Formula  Symmetry  experiment  Theory  Mean atomic volume [Å^3/atom]
tetragonal ZrNb₄  P4/nmm  -  r2SCAN+rVV10  18.9
hexagonal MgRh₆As₄  P-6m2  volume = 15.03 Å³/atom (diffraction)  GGA-PBE  15.5
OsAsTe  P21212  -  r²SCAN  20.1
Au2Ga  Cmc21  volume = 16.81 Å³/atom (diffraction)  r²SCAN  17.2
Cs2SCl4  P4/mmm  -  GGA-PBE  39.3
orthorhombic MnSiO₄  Cmmm  -  r2SCAN+U  8.5
tetragonal EuOs₂Ge₂  I4/mmm  -  r²SCAN  18.4
β-gallium oxide  -  volume = 10.44 Å³/atom (273 K, diffraction)  r2SCAN+rVV10  10.4